First-principles data

## GeSi5C5Sn (R3), +2% biaxial strain in the (0001) plane
MS2 results
volume: 13.0 Å³/atom

## monoclinic NbPt2S6 (C2/m, no. 12)
PBE+D3(BJ) results
energy of formation: -0.57 eV/atom

## orthorhombic PdNi6In5 (Imm2, no. 44)
SevenNet-l3i5 (machine-learned potential) results
volume: 17.0 Å³/atom

## rhombohedral AlFe3O6 (R3, no. 146)
PBE+U results
remark: doubtful
hole mass (harmonic mean over directions): 1.927 m_e

## rhombohedral LiYTe2 (R-3m, no. 166), in the LiSbTe2 lattice
PBEsol results
lowest optical phonon at the zone centre (negative if imaginary): 94.08 cm⁻¹

## tetragonal Ca2TiVO6 (P4/mmm, no. 123)
PBEsol results
volume: 11.0 Å³/atom

## Mn3GaN (Pm-3m), +0.5% biaxial strain in the (001) plane
LDA results
density of states within about 0.2 eV of the Fermi level: 0.726 states/eV per atom
spin polarisation near the Fermi level: -26.44 %
largest spin moment on one atom: 0.992 μB
experiment: unstrained Mn3GaN (cubic, Pm-3m): ordered moment 2.34 μB (for Mn, 4.2 K)

## rhombohedral Ga2Al3P3As2 (R3m, no. 160), +0.75% strain applied along the [0001] axis
PBE results
volume: 22.0 Å³/atom

## trigonal ScIn2Al3N6 (P3m1, no. 156)
PBEsol results
hole mass (harmonic mean over directions): 0.580 m_e

## cubic perovskite CsHgF3 (Pm-3m)
PBE+D4 results
volume: 20.3 Å³/atom
experiment: volume 19.09 Å³/atom (diffraction)

## polar orthorhombic HfO2 (Pca21, no. 29)
HSE06@PBE results
theoretical smallest direct gap: 6.551 eV
experiment: HfO2 (phase not stated): smallest direct gap 5.9 eV

## perovskite LaScO3
PBEsol results
lattice constant a: 5.773 Å
lattice constant b: 8.047 Å
lattice constant c: 5.642 Å
density: 5.875 g/cm³
mean distance to the nearest neighbour: 2.147 Å
shortest distance from Sc to its first shell of neighbours: 2.089 Å
experiment: a = 5.791, b = 8.095, c = 5.68 Å (diffraction, on the paper's own axes), density 5.786 g/cm³ (perovskite, from unit-cell volume)

## Tl3SbS3 (R3m)
PBEsol results
volume: 26.7 Å³/atom

## rhombohedral TaNbCSi (R3m, no. 160)
PET-OMat-S (machine-learned potential) results
remark: without LO-TO splitting
top optical phonon: 648 cm-1

## orthorhombic Cu2InAl3 (Fmm2, no. 42)
LAK results
density of states within about 0.2 eV of the Fermi level: 0.321 states/eV per atom

## tetragonal Ti2Ta2Co5Ni (P4mm, no. 99), +2% strain along the [001] axis, no transverse cell relaxation
PBEsol results
net moment: 0.39 μB/atom

## monoclinic SnWO5 (Pm, no. 6)
PBEsol results
remark: doubtful: it includes the strain energy of another functional's geometry
energy of formation: -1.82 eV/atom

## hexagonal In2GaAlS6 (P-6m2, no. 187)
PBEsol results
lattice constant a: 3.960 Å
lattice constant c: 15.27 Å
density: 4.152 g/cm³
mean distance to the nearest neighbour: 2.433 Å
shortest distance from In to its first shell of neighbours: 2.650 Å
longest distance from In to its first shell of neighbours: 2.657 Å

## orthorhombic W3ZrSe8 (Pmm2, no. 25)
GFN1-xTB (tight binding) results
volume: 20.0 Å³/atom

## LaYAl2O6 (R32)
r2SCAN results
remark: doubtful
hole mass (harmonic mean over directions): 1.041 m_e

## SrCaMoWO8 (I-4), +3% biaxial strain in the (001) plane
PET-MAD-S 1.6 (machine-learned potential) results
volume: 14.3 Å³/atom

## TiVO4 (Cmmm), +3% biaxial strain in the (001) plane
PBE results
volume: 10.8 Å³/atom

## Heusler Co2MnSi, in the Co2MnGa lattice
PBEsol results
mean distance to the nearest neighbour: 2.439 Å
mean distance from the Si site to its 8 nearest neighbours: 2.439 Å

## monoclinic CuNiGe2O6 (C2/c, no. 15)
PBE+U results
largest spin moment on one atom: 1.810 μB